Ba2Cu2ZnO2Se2 (I4/mmm): calculated and measured properties

Band gap: calculated: PBEsol 0.33 eV; HSE06 1.47 eV; r2SCAN 0.67 eV | experiment: 2.22 eV (powder, diffuse reflectance)
Lattice constant c: calculated: r2SCAN 19.32 Å | experiment: 19.034 Å (295 K, powder X-ray diffraction)
Lattice constant a: calculated: r2SCAN 4.147 Å | experiment: 4.209 Å (295 K, powder X-ray diffraction)